1. AlNbO4 (aluminum niobate) [Pnc2]: PBEsol lattice constant a 4.822 Å, lattice constant b 4.601 Å, lattice constant c 5.445 Å, density 5.056 g/cm³, mean distance to the nearest neighbour 1.885 Å, shortest distance between two atoms 1.844 Å
2. (110) ordered PbSe0.2Te0.8 surface [I4/mmm], 9.6 Å film: PET-MAD-S 1.6 (machine-learned potential) surface energy 0.27 J/m²
3. ordered WS1.5Se0.5 [Pm], 2D sheet, 2 layers: HSE06@PBE calculated band gap 1.71 eV
4. GaAlO3 (gallium aluminum oxide) [R3m]: MS2 calculated smallest direct gap 2.156 eV; vs expt.: GaAlO3 (alloy, R-3c): band gap 6.45 eV (film, XPS energy-loss onset)
5. (001) B1 cesium bromide surface, 7.2 Å film: revPBE+D3(BJ) ionization energy 5.53 eV; vs expt.: CsBr (Pm-3m): ionisation energy 7.29 eV (photoelectric threshold)
6. ordered Ta0.5Nb0.5P [Imm2], point defect V(Nb)^{0}, 32-atom cell, from the pure elements: PET-OMAD-S (machine-learned potential) formation energy 3.70 eV
7. (010) γ-tellurium dioxide surface [P212121], 7.7 Å film: MACE-MPA-0 (machine-learned potential) surface energy 0.31 J/m²
8. BeSiP2 [R3m]: PET-OMAD-S (machine-learned potential) formation energy -0.32 eV per atom
9. HfTiC (hafnium titanium carbide) [R3m]: PBEsol lattice constant a 3.165 Å, lattice constant c 14.90 Å, density 9.187 g/cm³, mean distance to the nearest neighbour 2.156 Å, shortest distance between two atoms 2.108 Å
10. (110) zircon-type BTaO4 surface, 8.8 Å film: HSE06@PBE calculated band gap 5.33 eV
11. Li2HOI [Pnma]: r2SCAN volume 19.1 Å³ per atom; vs expt.: volume 19.12 Å³/atom (diffraction)
12. B2 GaCo [Pm-3m], (110) surface, 16.3 Å film: PBE surface energy 1.35 J/m²
13. gray selenium, point defect S(Se), 1 in 27: r²SCAN+D3(BJ) lattice constant c 4.994 Å, mean distance from the doped site to its 2 nearest neighbours 2.235 Å, change in volume per atom -0.169 %
14. LiFeF4 (lithium iron fluoride) [Cmmm]: PBE (remark: not the ground state) volume 11.4 Å³ per atom
15. Si5C2Ge2Sn [R3m], point defect B(C) (site 1 of 2), 25% B: LDA density of states within about 0.4 eV of the Fermi level 0.212 states/eV per atom
16. ordered GaP0.4As0.6 [Imm2]: PBEsol volume 21.6 Å³ per atom
17. (010) GaAl2P2As surface [Imm2], 3.9 Å film: LDA calculated smallest direct gap 1.978 eV
18. (100) IrPtGeSi surface [Pmn21], 3.6 Å film: PBEsol surface energy 1.38 J/m²
19. Ag2NiSn [Pmn21]: PET-OMat-S (machine-learned potential) formation energy 0.04 eV per atom
20. rutile VO2 [P42/mnm], (100) surface, 9.1 Å film: PBE magnetic moment 0.33 μB per atom
21. Mg2Sn (magnesium stannide), slab model of the (111) surface, about 12 Å thick, with Ca for the outermost Mg: PBE electron affinity 1.89 eV
22. SnPtTe4 (tin platinum telluride) [P2/m], point defect Sn(Pt)^{0}, 24-atom cell, from the pure elements: MACE-MPA-0 (machine-learned potential) (remark: doubtful: it includes the strain energy of another functional's geometry) formation energy 1.37 eV
23. Sn3SiGe4 [Fmm2]: PBE density of states within about 0.4 eV of the Fermi level 0.085 states/eV per atom, energy of mixing from SnGe and SiGe in the Pmma structure 22.51 meV/atom
24. ordered Ge0.75Si0.25 [P3m1]: PBE lattice constant a 4.005 Å, lattice constant c 6.609 Å, density 4.449 g/cm³, mean distance to the nearest neighbour 2.450 Å, shortest distance between two atoms other than H 2.444 Å